Computed values

Stillinger-Weber (force field) run on triclinic Zn6S2Te3Se (P1) finished: volume per atom = 24.6 Å³ per atom
SevenNet-0+D3(BJ) (machine-learned potential) run on trigonal Rb6TeSe5 (P31m) (remark: doubtful: it relaxed to a cell whose proportions differ from the given one's by over 8%) finished: volume per atom = 38.5 Å³ per atom
PET-MAD-S 1.6+D3(BJ) (machine-learned potential) run on ZnCdSiF8 (Cm) finished: volume per atom = 11.1 Å³ per atom
SOGGA run on orthorhombic BaSrCa6Se8 (Imm2) finished: volume per atom = 27.1 Å³ per atom
PBEsol run on trigonal CoPdNi2 (P3m1) finished: volume per atom = 11.7 Å³ per atom
rVV10 run on monoclinic BiSb5SeTe8 (Cm) finished: volume per atom = 34.0 Å³ per atom
MACE-MPA-0 (machine-learned potential) run on K2IrBr6 (Fm-3m) finished: volume per atom = 33.0 Å³ per atom
PBEsol run on orthorhombic HfSe2 (hafnium(IV) selenide) (Pca21) finished: volume per atom = 22.2 Å³ per atom
PBEsol run on Y4N3 (I4/mmm) (remark: doubtful: it relaxed to a cell whose proportions differ from the given one's by over 8%) finished: volume per atom = 16.5 Å³ per atom
SevenNet-l3i5 (machine-learned potential) run on tetragonal Ti4Co5Ag (P4/mmm) finished: volume per atom = 13.3 Å³ per atom
PET-OMAD-S (machine-learned potential) run on orthorhombic In3GaSc2P6 (C222) finished: volume per atom = 24.6 Å³ per atom
PET-OMat-S+D3(BJ) (machine-learned potential) run on rhombohedral AgBr3 (R-3m) finished: volume per atom = 30.4 Å³ per atom
PET-OMat-S (machine-learned potential) run on BaSrAu6Ga4 (P6/mmm) finished: volume per atom = 21.9 Å³ per atom
PBEsol run on monoclinic SrMg5Ni2 (C2/m) finished: volume per atom = 21.3 Å³ per atom
PBEsol run on Cs2AgAuF6 (I4/mmm) finished: volume per atom = 18.7 Å³ per atom
LDA run on tetragonal Tl2MnBr4Cl2 (I4/mmm) finished: volume per atom = 24.9 Å³ per atom
SevenNet-0 (machine-learned potential) run on orthorhombic Au3Cu4 (Fmmm) finished: volume per atom = 14.6 Å³ per atom
MACE-MPA-0 (machine-learned potential) run on Zr4Ag3Pd5Sn4 (P-43m) finished: volume per atom = 18.8 Å³ per atom
r2SCAN run on tetragonal SrCa5Zn4 (P4/mmm) finished: volume per atom = 28.8 Å³ per atom
PET-MAD-S 1.6 (machine-learned potential) run on Sc2Ag2Cr3WO16 (P-4m2) finished: volume per atom = 12.7 Å³ per atom
PBEsol run on tetragonal Cs2HfBr4ClI (I4mm) finished: volume per atom = 36.0 Å³ per atom
PET-OMat-S (machine-learned potential) run on rhombohedral Sc3Rh4Zn (R-3m) finished: volume per atom = 16.0 Å³ per atom
LDA run on monoclinic NiF5 (C2/c) finished: volume per atom = 9.5 Å³ per atom
rVV10 run on HfZrSeTe3 (P1) finished: volume per atom = 30.2 Å³ per atom
BEEF-vdW run on trigonal InGa4AlN3As3 (P3) finished: volume per atom = 18.0 Å³ per atom
r2SCAN run on cubic PtSe (Fm-3m) finished: volume per atom = 18.1 Å³ per atom
r2SCAN run on ZrTiSb2 (P21) finished: volume per atom = 21.3 Å³ per atom
PBEsol+U run on CmO (Fm-3m) (remark: not the ground state) finished: volume per atom = 15.2 Å³ per atom
PET-OMAD-S (machine-learned potential) run on tetragonal KTlCl4 (I41/a) finished: volume per atom = 30.2 Å³ per atom; vs measured: volume = 30.33 Å³/atom (diffraction)
PBEsol run on NbVRh2In (I4mm) finished: volume per atom = 15.6 Å³ per atom
PBEsol run on orthorhombic Hf3Co4Ge2Si2 (Immm) finished: volume per atom = 13.8 Å³ per atom
PET-MAD-S 1.6+D3(BJ) (machine-learned potential) run on cubic Ba2AuP (Fm-3m) finished: volume per atom = 29.9 Å³ per atom